First-principles data

r2SCAN meta-GGA predicts that a (100) slab of NbRu3 intermetallic in I4/mmm, no. 139 (5.8 Å thick) has a computed energy band gap of 0.00 eV. Experimentally, bulk NbRu3 (phase not stated) has a band gap of 0 eV (a metal, no gap). DFT (PBEsol) predicts that a (11-20) slab of Zr4GeC2S in P-6m2, no. 187 (8.4 Å thick) has a D(E) averaged from about 0.2 eV below to about 0.2 eV above EF of 0.483 states/eV per atom. SCAN+rVV10 predicts that Nb2FeB2 (niobium iron boride) in P4/mbm, no. 127 has a D(E) averaged from about 0.4 eV below to about 0.4 eV above EF of 0.372 states/eV per atom, a spin polarisation in the vicinity of the Fermi level of 16.62 % and a largest on-site spin moment of 2.081 μ_B. DFT (PBEsol) predicts that Ga3PAs2 in C2, no. 5 has a V/N of 21.8 Å3/atom. MS0 gives a neutral vacancy on the Si sublattice (V_Si) (site 5 of 7) in Si15C in Cmm2, no. 35 (Si-rich case, periodic cell with 32 atoms) (remark: doubtful: it includes the strain energy of another functional's geometry) an E_f of 3.68 eV. r2SCAN meta-GGA gives a (100) slab of Np in P4/nmm, no. 129 (6.8 Å thick) a surface energy per unit area of 1.90 J/m2. AM05 gives Sn6Te4Se in C2, no. 5 (remark: doubtful: it includes the strain energy of another functional's geometry) an E_form of -0.17 eV/atom. DFT (PBEsol) predicts that a (101) slab of TiVZn4 intermetallic in P4/mmm, no. 123 (10.6 Å thick) has a D(E) averaged from about 0.2 eV below to about 0.2 eV above EF of 0.842 states/eV per atom. SG4 predicts that a (101) slab of Pd5AgZn4 intermetallic in P4/mmm, no. 123 (11.4 Å thick) has a computed energy band gap of 0.00 eV. HSE06 hybrid DFT predicts that Al substituting for Te (Al_Te) (site 1 of 5) in Ga7Te10 (gallium telluride) in R32, no. 155 (1 in every 20 substituted) has a computed largest spacing between adjacent energy levels near the Fermi level of 0.958 eV and a computed occupied-unoccupied gap of 0.000 eV. BEEF-vdW predicts that a (100) slab of Pd4Au3Al intermetallic in I4/mmm, no. 139 (10.2 Å thick) has a D(E) averaged from about 0.2 eV below to about 0.2 eV above EF of 0.306 states/eV per atom. r2SCAN meta-GGA gives a (001) film of Ca2ScO3 (about 10 Å thick ({110} on the underlying cubic axes), with Mg for the outermost Ca) a work function of 4.16 eV. r2SCAN meta-GGA predicts that a (110) slab of Cu2CdSiS2Te2 in Fmm2, no. 42 (14.4 Å thick) has a mean nearest-neighbor separation of 2.318 Å, a film thickness measured between the outermost atomic centers of 14.46 Å and a separation of the closest pair of atoms of 2.069 Å. DFT (PBEsol) gives PtBrCl2 in C2/c an E_form of -0.47 eV/atom. DFT (PBEsol) gives the (11-20) surface of Cd4ZnS4Se in R3m (6.1 Å film) an electron affinity of 4.07 eV. SG4 predicts that a neutral N interstitial in Hf3Rh2NiGa2Al in Cm (27-atom cell, from the pure elements) (remark: doubtful: it includes the strain energy of another functional's geometry) has an E_f of -0.99 eV. DSH predicts that rock-salt PbSe has a computed largest spacing between adjacent energy levels near the Fermi level of 0.638 eV and a computed occupied-unoccupied gap of 0.638 eV. In experiments on it, the band gap is 0.27 eV (powder, diffuse reflectance). r2SCAN meta-GGA gives Cl substituting for Br (Cl_Br) in TiOBr in Pmmn, no. 59 (1 in every 8 substituted) (remark: doubtful: the average over energy may be far from the value at the Fermi level itself, and can even change the other way) a D(E) averaged from about 0.4 eV below to about 0.4 eV above EF of 0.473 states/eV per atom. r2SCAN meta-GGA gives Si substituting for O (Si_O) in NiO (nickel oxide) in R-3m, no. 166 (1 in every 32 substituted) a total magnetic moment per cell of 0.000 μ_B and a largest on-site spin moment of 1.600 μ_B. SevenNet-l3i5 (machine-learned potential) predicts that KRhTe2 (potassium rhodium telluride) in R3m, no. 160 has a Voigt–Reuss–Hill shear modulus of 15.72 GPa, a Hill-averaged Young's modulus of 41.72 GPa, an elastic stiffness constant C11 of 67.53 GPa, an elastic stiffness constant C12 of 33.93 GPa, an elastic stiffness constant C13 of 26.76 GPa and an elastic stiffness constant C33 of 55.00 GPa. SevenNet-0 (machine-learned potential) gives O substituting for S (O_S) in chalcopyrite CuAlS2 (1 in every 16 substituted) a substitutional energy of -1.64 eV. DFT (PBEsol) predicts that a (101) slab of Sr2PdIn2Sn4 intermetallic in I4/mmm, no. 139 (11.4 Å thick) has a D(E) averaged from about 0.2 eV below to about 0.2 eV above EF of 0.518 states/eV per atom. vdW-DF2 gives Ca4PbTe5 in I4/mmm a directionally averaged hole effective mass (harmonic mean) of 0.181 m0. DFT (PBEsol) predicts that TaCu2 intermetallic in P6/mmm, no. 191 has a D(E) averaged from about 0.2 eV below to about 0.2 eV above EF of 0.326 states/eV per atom, an average Fermi velocity of 5.455 10⁵ m/s, a Voigt–Reuss–Hill shear modulus of 90.42 GPa, a Hill-averaged Young's modulus of 235.3 GPa, an elastic stiffness constant C11 of 352.6 GPa and an elastic stiffness constant C12 of 124.5 GPa.